Calculated properties

BiScO4 (Cmmm), temperature: 300 by Boltzmann equation in r2SCAN -> isotropic average of the lattice thermal conductivity at 300 K at the r2SCAN level 22.8 W m⁻¹ K⁻¹
AcBO3 (P21/m), temperature: 300 by Boltzmann equation in r2SCAN -> isotropic average of the lattice thermal conductivity at 300 K at the r2SCAN level 3.37 W m⁻¹ K⁻¹
Li$_7$TaO$_6$ (R3, rhombohedral) by Boltzmann equation in r2SCAN -> isotropic average of the lattice thermal conductivity at 300 K at the r2SCAN level 3.7 W m⁻¹ K⁻¹
double perovskite Ba$_2$ScTaO$_6$, temperature: 300 by Boltzmann equation in r2SCAN -> isotropic average of the lattice thermal conductivity at 300 K at the r2SCAN level 7.8 W m⁻¹ K⁻¹, lowest directional κ$_L$ at 300 K (r2SCAN, phonon BTE) 7.82 W m⁻¹ K⁻¹, ratio of largest to smallest principal lattice thermal conductivity at 300 K from the phonon Boltzmann equation at the r²SCAN level 1.00, mean phonon Γ/ω at 300 K (r2SCAN BTE) 1.7 %, r2SCAN BTE coherent share of κ$_{lat}$ at 300 K 5 %
SrHgSn$_2$O$_6$ (Pmn2$_1$, orthorhombic), temperature: 300 by Boltzmann equation in r2SCAN -> isotropic average of the lattice thermal conductivity at 300 K at the r2SCAN level 1.68 W m⁻¹ K⁻¹
Ho$_6$BiSbO$_6$ (Cm, monoclinic), temperature: 300 by Boltzmann equation in r2SCAN -> isotropic average of the lattice thermal conductivity at 300 K at the r2SCAN level 1.7 W m⁻¹ K⁻¹, lowest directional κ$_L$ at 300 K (r2SCAN, phonon BTE) 1.35 W m⁻¹ K⁻¹, ratio of largest to smallest principal lattice thermal conductivity at 300 K from the phonon Boltzmann equation at the r²SCAN level 1.61, mode-averaged phonon linewidth normalized by frequency at 300 K with the r2SCAN meta-GGA 4.3 %, r2SCAN BTE coherent share of κ$_{lat}$ at 300 K 15 %
Lu2O2S (P-3m1), temperature: 300 by Boltzmann equation in r2SCAN -> isotropic average of the lattice thermal conductivity at 300 K at the r2SCAN level 15.07 W m⁻¹ K⁻¹, lowest directional κ$_L$ at 300 K (r2SCAN, phonon BTE) 11.12 W m⁻¹ K⁻¹, ratio of largest to smallest principal lattice thermal conductivity at 300 K from the phonon Boltzmann equation at the r²SCAN level 1.53, mode-averaged phonon linewidth normalized by frequency at 300 K with the r2SCAN meta-GGA 1.1 %, r2SCAN BTE coherent share of κ$_{lat}$ at 300 K 1 %
La$_4$O$_4$Se$_3$ (Amm2, orthorhombic) by Boltzmann equation in r2SCAN -> isotropic average of the lattice thermal conductivity at 300 K at the r2SCAN level 4.5 W m⁻¹ K⁻¹
NaLi$_2$PS$_4$ (Pna2$_1$, orthorhombic), temperature: 300 by Boltzmann equation in r2SCAN -> isotropic average of the lattice thermal conductivity at 300 K at the r2SCAN level 0.91 W m⁻¹ K⁻¹, lowest directional κ$_L$ at 300 K (r2SCAN, phonon BTE) 0.77 W m⁻¹ K⁻¹, ratio of largest to smallest principal lattice thermal conductivity at 300 K from the phonon Boltzmann equation at the r²SCAN level 1.54, mean phonon Γ/ω at 300 K (r2SCAN BTE) 4.6 %, r2SCAN BTE coherent share of κ$_{lat}$ at 300 K 28 %
wurtz-stannite copper zinc silicon sulfide, temperature: 300 by Boltzmann equation in r2SCAN -> isotropic average of the lattice thermal conductivity at 300 K at the r2SCAN level 7.8 W m⁻¹ K⁻¹, lowest directional κ$_L$ at 300 K (r2SCAN, phonon BTE) 6.52 W m⁻¹ K⁻¹, ratio of largest to smallest principal lattice thermal conductivity at 300 K from the phonon Boltzmann equation at the r²SCAN level 1.33, mean phonon Γ/ω at 300 K (r2SCAN BTE) 2.3 %, r2SCAN BTE coherent share of κ$_{lat}$ at 300 K 2 %
PbZr(AsO4)2 (I-4), temperature: 300 by Boltzmann equation in r2SCAN -> isotropic average of the lattice thermal conductivity at 300 K at the r2SCAN level 2.23 W m⁻¹ K⁻¹
anatase (titanium dioxide) by Boltzmann equation in r2SCAN -> isotropic average of the lattice thermal conductivity at 300 K at the r2SCAN level 9.9 W m⁻¹ K⁻¹ [observed: TiO2 (anatase, I41/amd): thermal conductivity = 5.7 W/(m K) (300 nm polycrystalline sputtered film, through-thickness, electrical conductivity below 3 S/m, pulsed light heating thermoreflectance)]
half-Heusler LuPtSb (F-43m) by Boltzmann equation in r2SCAN -> isotropic average of the lattice thermal conductivity at 300 K at the r2SCAN level 7.9 W m⁻¹ K⁻¹
layered LiRhO$_2$, temperature: 300 by Boltzmann equation in r2SCAN -> isotropic average of the lattice thermal conductivity at 300 K at the r2SCAN level 6.8 W m⁻¹ K⁻¹, lowest directional κ$_L$ at 300 K (r2SCAN, phonon BTE) 2.92 W m⁻¹ K⁻¹, ratio of largest to smallest principal lattice thermal conductivity at 300 K from the phonon Boltzmann equation at the r²SCAN level 3.02, mean phonon Γ/ω at 300 K (r2SCAN BTE) 5.6 %, r2SCAN BTE coherent share of κ$_{lat}$ at 300 K 5 %
LiBaF3 (Pm-3m) by Boltzmann equation in r2SCAN -> isotropic average of the lattice thermal conductivity at 300 K at the r2SCAN level 3.23 W m⁻¹ K⁻¹
lithium metatitanate (Imm2, orthorhombic), temperature: 300 by Boltzmann equation in r2SCAN -> isotropic average of the lattice thermal conductivity at 300 K at the r2SCAN level 9.7 W m⁻¹ K⁻¹, lowest directional κ$_L$ at 300 K (r2SCAN, phonon BTE) 6.05 W m⁻¹ K⁻¹, ratio of largest to smallest principal lattice thermal conductivity at 300 K from the phonon Boltzmann equation at the r²SCAN level 2.23, mean phonon Γ/ω at 300 K (r2SCAN BTE) 3.8 %, r2SCAN BTE coherent share of κ$_{lat}$ at 300 K 6 % [observed: Li2TiO3 (C2/c): thermal conductivity = 3 W/(m K) (polycrystal, 300 K, laser flash diffusivity and heat capacity)]